[r2SCAN+U] rhombohedral Li2V5F12 (lithium vanadium fluoride) (R-3): formation energy = -2.93 eV per atom
[PBE] rhombohedral KLuS2 (potassium lutetium sulfide) (R-3m): ρ = 4.60 g cm⁻³, energy above the convex hull of competing phases = -186 meV per atom, atomization energy per atom = 4.65 eV per atom
[r2SCAN] cubic K2MnCl6 (potassium manganese chloride) (Fm-3m): net spin moment = 0.00 μ_B/atom
[r2SCAN+U] Li3FeNbO5 (P-1) (remark: the magnetic order is undecided): net spin moment = 0.00 μ_B/atom
[r2SCAN] cubic Cs3LiF4 (cesium lithium fluoride) (I-43m): formation energy = -2.80 eV per atom
[r2SCAN] orthorhombic LuInO3 (lutetium indium oxide) (Pnma): ρ = 8.90 g cm⁻³, energy above the convex hull of competing phases = 77 meV per atom, atomization energy per atom = 5.83 eV per atom [experiment: LuInO3 (P63cm): density 8.3 g/cm³]
[HSE06] tetragonal CrB2O6 (I4_1): calculated bandgap energy = 4.14 eV
[PBE] tetragonal SmIr4B4 (samarium iridium boride) (P4_2/n): formation energy = -0.56 eV per atom
[r2SCAN] orthorhombic MnRhSi (manganese rhodium silicide) (Pnma): formation energy = -0.72 eV per atom
[r2SCAN] Sc2Ga3 (P4/m): formation energy = -0.58 eV per atom
[r2SCAN] Mn2Ni3Ga3 (P63/mcm): net spin moment = 0.00 μ_B/atom
[HSE06] orthorhombic CsCoO2 (cesium cobalt oxide) (Fdd2): calculated E_g^dir = 3.22 eV, ρ = 5.14 g cm⁻³
[r2SCAN] tetragonal CsCr2OS2 (P4/mmm): maximum atomic magnetic moment μ_max = 2.61 μB, magnetisation μ_0M = 0.00 T, unsigned degree of spin polarisation at E_F = 0.0 %, FM stabilisation energy against the most favourable competing order = -104 meV per magnetic atom
[r2SCAN+rVV10] monoclinic NaVWO6 (sodium vanadium tungsten oxide) (Cm): ρ = 5.18 g cm⁻³, energy above the convex hull of competing phases = 8 meV per atom, atomization energy per atom = 5.94 eV per atom
[HSE06] BaAg2SiSe4 (I-42m): calculated E_g^dir = 1.84 eV
[G0W0 with the Bethe-Salpeter equation (from r2SCAN)] monoclinic CaP2N4 (P2_1): lowest G₀W₀-BSE excitation energy at Q = 0 = 5.97 eV, calculated exciton binding energy included in the optical gap = 0.62 eV
[PBE] hexagonal Ta3Mo2Ga3C (tantalum molybdenum gallium carbide) (P6_3/mcm): ρ = 11.88 g cm⁻³, energy above the convex hull of competing phases = 0 meV per atom, atomization energy per atom = 6.20 eV per atom, N(E_F) = 0.55 per eV per atom
[r2SCAN] monoclinic AlBO3 (Cc): net spin moment = 0.00 μ_B/atom
[HSE06] monoclinic BaBi2F8 (barium bismuth fluoride) (C2/m): V/N = 15.4 Å3/atom
[r2SCAN] orthorhombic CsAlO2 (cesium aluminum oxide) (Cmce): formation energy = -2.75 eV per atom
[r2SCAN] orthorhombic BaLu2Se4 (barium lutetium selenide) (Cmcm): ρ = 6.82 g cm⁻³, energy above the convex hull of competing phases = 35 meV per atom, atomization energy per atom = 5.17 eV per atom [experiment: BaLu2Se4 (CaFe2O4 type, Pnma): density 6.97 g/cm³ (X-ray)]
[r2SCAN] hexagonal intermetallic ZrNiAl (P-62m): rigidity modulus = 77.8 GPa, Young's modulus (Y) = 199 GPa
[r2SCAN] NaScPt2 (Fm-3m): ρ = 11.13 g cm⁻³, atomization energy per atom = 4.87 eV per atom, N(E_F) = 0.35 per eV per atom
[r2SCAN] orthorhombic intermetallic YbMgGa (Pnma): rigidity modulus = 27 GPa, Young's modulus (Y) = 69 GPa
[HSE06] orthorhombic ThC2Cl2 (Pmmn): calculated bandgap energy = 3.30 eV
[PBE] tetragonal RbFeO2 (rubidium iron oxide) (I-42d): calculated E_g^dir = 1.75 eV
[HSE06] CuGaTeI (P3m1): calculated E_g^dir = 2.01 eV
[r2SCAN] cubic Rb2NbBr6Cl (Fd-3m): ρ = 3.54 g cm⁻³, energy above the convex hull of competing phases = 29 meV per atom, atomization energy per atom = 3.17 eV per atom
[r2SCAN+rVV10] La6PdI10 (I4/mmm): V/N = 34.7 Å3/atom
[r2SCAN] orthorhombic FeSiN2 (Pna2_1): V/N = 10.3 Å3/atom
[r2SCAN+U] Ni2ScRuO6 (R3): ρ = 5.67 g cm⁻³
[r2SCAN] Cu9O2(PO4)4(OH)2 (P-1): V/N = 10.8 Å3/atom [experiment: volume 10.77 Å³/atom (297 K, diffraction)]